First-principles data

| Compound | Space group | Theory | Volume [A^3/atom] | expt. |
|---|---|---|---|---|
| BaYSi4N7 | P63mc | HSE06 | 12 | volume 11.84 Å³/atom (diffraction) |
| Sb$_2$SiO$_5$ | Cmc2$_1$ | HSE06 | 14 | - |